crystal; space group; system; method; remark; result; lab value
LiAu2Sb2; I4/mmm; at 1.5 GPa; r²SCAN; -; electronic density of states near the Fermi level (within about 0.2 eV) 0.226 states/eV per atom; -
SiGe; Pmm2, No. 25; -; Tersoff (force field); -; lowest optical-branch frequency at the BZ center (negative for an imaginary mode) 88.44 cm^-1; -
Ge2TiSnO6; I4mm, No. 107; at 6 GPa; r²SCAN; -; cell volume per atom 12.4 Å^3/atom; -
Rb5Sr2As3; I4/mmm; -; MACE-MPA-0 (machine-learned potential); -; cell volume per atom 39.5 Å^3/atom; -
sinoite (disilicon dinitride oxide); -; -3% biaxial (001) strain at constant perpendicular cell length; GGA-PBE; -; calculated Eg 5.69 eV; -
In2NTe; R-3m, No. 166; -; PBEsol+SOC; -; calculated Eg 0.00 eV; -
Sr2Hg4CdAl; R-3m, No. 166; -; GGA-PBE; -; "elastic modulus C33 38.58 GPa; elastic modulus C44 5.20 GPa"; -
CsReSe4; I4_1/amd, No. 141; -; HSE; -; calculated smallest valence-to-conduction band gap at the same k-point 1.182 eV; -
AlTaSe2Te2; -; freestanding sheet, +3% uniaxial strain along the shortest lattice vector; GGA-PBEsol; doubtful; E_vac − EF 4.94 eV; -
LiCaCrF6; P-31c, No. 163; [1-100]–[0001] shear strain: +4.5%; GGA-PBEsol; -; magnetic moment per atom 0.33 Bohr magnetons per atom; -
HfZrN2; P4/mmm, No. 123; -; r2SCAN+rVV10; -; cell volume per atom 11.7 Å^3/atom; -
GaAl3O6; R-3; +3% uniaxial strain along [0001], other dimensions held; PBE0@PBE; -; calculated smallest valence-to-conduction band gap at the same k-point 6.825 eV; GaAl3O6 (alloy, R-3c): band gap = 7.88 eV (film, XPS energy-loss onset)
WSn2; P6_222, No. 180; -; PET-MAD-S 1.6 (machine-learned potential); -; cell volume per atom 19.2 Å^3/atom; -
Cd2SeS; P-4m2, No. 115; (001) biaxial strain, ε = -0.75%; Stillinger-Weber (force field); -; cell volume per atom 26.0 Å^3/atom; -
Zn3Pb2SiCl18; -; freestanding sheet; GGA-PBEsol; -; VBM depth below vacuum 7.66 eV; -
Sc2Ta2GaAs; F222, No. 22; (010) biaxial strain, ε = +0.8%; GGA-PBE; -; cell volume per atom 18.5 Å^3/atom; -
Pb2ZrNbO6; P4/mmm, No. 123; +1.2% [100] uniaxial strain; GGA-PBE; -; electronic density of states near the Fermi level (within about 0.2 eV) 0.398 states/eV per atom; -
Fe2Co2Ni; R3m, No. 160; (0001) biaxial strain, ε = -1.5%; GGA-PBE; -; cell volume per atom 11.0 Å^3/atom; -
Ta4Ge3C; Pm, No. 6; -; GGA-PBE; -; cell volume per atom 16.4 Å^3/atom; -
HfNiSi2; Pmma; -; PET-OMat-S (machine-learned potential); -; lowest optical-branch frequency at the BZ center (negative for an imaginary mode) 90.14 cm^-1; -
Sr2RuHfO6; P4/mmm, No. 123; at 8 GPa; GGA-PBE; -; magnetic moment per atom 0.18 Bohr magnetons per atom; -
Hf3TiW8; R3m, No. 160; +0.8% [0001] uniaxial strain; GGA-PBE; -; "lattice constant a 5.350 Å; c-axis lattice parameter 26.49 Å; density 15.59 g/cc; mean nearest-neighbour distance 2.831 Å; minimum first-shell distance around W 2.672 Å; longest W bond length in the first coordination shell 2.704 Å"; -
zinc-blende InP; F-43m; +3% biaxial strain in the (001) plane, other dimensions held; GFN1-xTB (tight binding); without LO-TO splitting; top zone-centre optical mode 301 cm^-1; unstrained InP (zincblende, F-43m): highest zone-centre phonon = 308.2 cm⁻¹ (4.2 K, quoted from earlier work)
Li2SiO3 (lithium metasilicate); Cmc2_1, No. 36; -; GGA-PBEsol; -; static dielectric constant κ 6.3; static permittivity = 6.7 (1 kHz to 10 MHz)